First-principles data

compound & space group & case & functional & remark & result & experiment \\
\hline
CsLiZrBr$_{4}$Cl$_{2}$ & C2, monoclinic & - & PET-MAD-S 1.6 (machine-learned potential) & without LO-TO splitting & highest Γ-point phonon frequency 312 cm-1 & - \\
SnSi$_{6}$C & P$\bar{4}$2m, tetragonal & (001) biaxial strain, ε = +1.2% & GFN1-xTB (tight binding) & - & ΔE vs. the undeformed cell 2.231 meV atom⁻¹; half-trace of the in-plane stress tensor (compression negative) 1.530 GPa & - \\
LuHfSbO$_{6}$ & P312, trigonal & - & DFT-r2SCAN & - & computed E$_{g}$ (direct) 3.884 eV & - \\
Cs2KSbF6 & Fm-3m & - & SCAN & - & computed energy band gap 4.52 eV & - \\
La2SeF2Cl2 & R-3m & -1.2% uniaxial strain along [1-100] & PET-MAD-S 1.6+D3(BJ) (machine-learned potential) & - & ΔE vs. the undeformed cell 0.890 meV atom⁻¹; stress along the uniaxial loading direction (positive for tension) -1.123 GPa & - \\
ordered ZnS$_{0.625}$Te$_{0.375}$ & P3m1, trigonal & - & M06-HF & - & computed energy band gap 6.34 eV & - \\
IrPTe & Pca21 & - & PET-MAD-S 1.6 (machine-learned potential) & - & incompressibility 145 GPa & - \\
RbAuS$_{2}$ & P4/mbm, tetragonal & - & DFT-PBEsol & - & formation energy from the elements -0.61 eV atom⁻¹ & - \\
InScO3 & Imma & on the lattice of YScO3 & QSGW & - & computed E$_{g}$ (direct) 3.621 eV & - \\
BaCo$_{2}$Si$_{2}$ & I4/mmm, tetragonal & - & DFT-r2SCAN & - & incompressibility 78 GPa & - \\
MnHfN$_{2}$ & P3m1, trigonal & in the unit cell of ZnHfN$_{2}$ & SevenNet-0 (machine-learned potential) & - & lowest zone-center optical phonon frequency (negative if imaginary) 100.7 cm-1 & - \\
Ti$_{2}$VB$_{2}$ & P4/mbm, tetragonal & - & DFT-PBEsol & - & formation energy from the elements -0.68 eV atom⁻¹ & - \\
FeNi$_{2}$S$_{4}$ & C2/m, monoclinic & - & DFT-r2SCAN & doubtful & volume per atom 15.4 Å³ per atom & FeNi2S4 (Fd-3m): volume 15.14 Å³/atom (diffraction) \\
hexagonal yttrium oxide & P$\bar{3}$m1, trigonal & at 8 GPa & DFT-r2SCAN & without LO-TO splitting & highest Γ-point phonon frequency 534 cm-1 & Y2O3 (Ia-3) at ambient pressure: highest zone-centre phonon 592 cm⁻¹ (powder, Raman) \\
BaNi$_{2}$Ga$_{2}$ & C2/m, monoclinic & - & DFT-HSE06 & doubtful: it includes the strain energy of another functional's geometry & formation energy from the elements -0.36 eV atom⁻¹ & - \\
In2AlGaP2Sb2 & Cm & -0.8% biaxial strain in the (010) plane & PET-MAD-S 1.6 (machine-learned potential) & without LO-TO splitting & highest Γ-point phonon frequency 367 cm-1 & - \\
Mg$_{2}$Ni & C2/m, monoclinic & - & DFT-r2SCAN & - & density of states within about 0.4 eV of the Fermi energy 0.471 states/eV per atom; highest Γ-point phonon frequency of the simulation cell 312.9 cm-1 & - \\
BaZnSbH & P3m1, trigonal & - & DFT (LDA) & doubtful: it includes the strain energy of another functional's geometry & formation energy from the elements -0.73 eV atom⁻¹ & - \\
ordered In$_{0.5}$Ga$_{0.5}$S$_{0.5}$Se$_{0.5}$ & R3m, rhombohedral & (0001) biaxial strain, ε = -3% & LDA (VWN) & - & computed energy band gap 0.89 eV & - \\
MoZn4 & Im-3m & - & MACE-MPA-0 (machine-learned potential) & - & lowest zone-center optical phonon frequency (negative if imaginary) 28.26 cm-1 & - \\
SrReF$_{6}$ & R$\bar{3}$, rhombohedral & - & DFT-HSE06 & - & net magnetic moment μ 0.38 Bohr magnetons per atom & - \\
Nb$_{2}$TiAu$_{2}$ & I4/mmm, tetragonal & in the unit cell of Nb$_{2}$VAu$_{2}$ & DFT-PBEsol & - & density of states within about 0.2 eV of the Fermi energy 0.881 states/eV per atom; direction-averaged Drude plasma frequency 4.446 eV; ab-plane unscreened plasma frequency 4.925 eV; Drude plasma energy ħω_p along the c axis 3.286 eV; directionally averaged resistivity–mean free path product 10.20 10⁻¹⁶ Ω m²; resistivity–mean free path product in the basal plane 8.413 10⁻¹⁶ Ω m² & - \\
ordered Mo$_{0.4}$W$_{0.6}$C & Amm2, orthorhombic & - & r2SCAN+D3(BJ) & - & volume per atom 10.3 Å³ per atom & - \\
ordered Zr$_{2}$CS$_{0.5}$Se$_{0.5}$ & P$\bar{6}$m2, hexagonal & - & MACE-MPA-0 (machine-learned potential) & without LO-TO splitting & highest Γ-point phonon frequency 463 cm-1 & - \\